{"compound": "KZn4SbO7", "space_group": "P63mc", "method": "r2SCAN", "average volume per atom [Å^3/atom]": 12, "measured": "volume 12.50 Å³/atom (293 K, diffraction)"}
{"compound": "monoclinic lead copper oxide (PbCu₂O₂)", "space_group": "#15", "method": "r2SCAN", "κL along a at room temperature (BTE, r2SCAN) [W m-1 K-1]": 3.41, "r2SCAN lattice thermal conductivity κL in the b direction at room temperature from the phonon Boltzmann equation [W m-1 K-1]": 2.58, "κph ∥ c (300 K, BTE, r2SCAN) [W m-1 K-1]": 3.33, "phonon mean free path at 50% cumulative lattice thermal conductivity at room temperature (BTE, r2SCAN) [nm]": 19.1, "κL (avg., isotopically pure, 300 K, r2SCAN-BTE) [W m-1 K-1]": 2.95, "Γ_4ph/Γ_total of heat-carrying phonons at room temperature (r2SCAN, BTE) [%]": 19.7}
{"compound": "AgAl3Sb2Te2", "space_group": "P-4m2", "system": "light: sun, lifetime: 1, gap: HSE06, bands: semilocal", "method": "a photovoltaic cell's simulation (drift-diffusion, with HSE06's gap and AMSET on r²SCAN's bands)", "solar cell efficiency [%]": 17.2, "open-circuit photovoltage under sunlight [V]": 0.76, "short-circuit current per unit incident power under solar illumination [mA/W]": 289, "FF under sunlight [%]": 78}
{"compound": "orthorhombic titanium zinc nitride (Ti₄ZnN₂)", "space_group": "#63", "system": "(011) face", "method": "r2SCAN", "surface energy σ [J/m^2]": 2.2}
{"compound": "ZrAl3-type MgPd₃", "method": "r2SCAN", "average volume per atom [Å^3/atom]": 15}
{"compound": "layered perovskite strontium pyroniobate", "space_group": "#36", "method": "G0W0 with spin-orbit coupling", "theoretical energy gap [eV]": 4.6, "measured": "band gap 3.9 eV (layered perovskite)"}
{"compound": "FeIr2", "space_group": "Immm", "method": "r²SCAN+DMFT at 600 K with a fixed double counting, paramagnetic, from the conductivity under 0.5 eV", "plasma energy from the DMFT conductivity integrated up to 0.5 eV [eV]": 7.63}
{"compound": "monoclinic Cs₂GeSe₃", "space_group": "#12", "method": "r²SCAN's bands fitted to HSE06's (with spin-orbit coupling)", "Eg of the adopted band structure in HSE06 with spin-orbit interaction [eV]": 2.65}